Calculated properties

Compound, Symmetry, System, Functional, Result, expt.
Ti8C3P2N3, P-3m1, "As_P defect, 12.5% As substitution", r²SCAN, D(E) averaged from about 0.4 eV below to about 0.4 eV above E_F 0.324 states/eV per atom, -
L12 CrNi3, Pm-3m, "Mo substituting for Cr, 1 in 8", PBEsol, D(E) averaged from about 0.4 eV below to about 0.4 eV above E_F 1.141 states/eV per atom; degree of spin polarisation around E_F 64.61 %; net spin magnetisation per cell 16.83 μB; largest local magnetic moment (spin contribution) 2.189 μB, -
Ca4PtBiO, I4mm, "S_O defect, site fraction 1/5", PBEsol, D(E) averaged from about 0.4 eV below to about 0.4 eV above E_F 0.335 states/eV per atom, -
CsCl-type FeAl, -, -, BLYP, D(E) averaged from about 0.4 eV below to about 0.4 eV above E_F 1.142 states/eV per atom; degree of spin polarisation around E_F -61.55 %; largest local magnetic moment (spin contribution) 0.706 μB, ordered moment 0 μB (for Fe)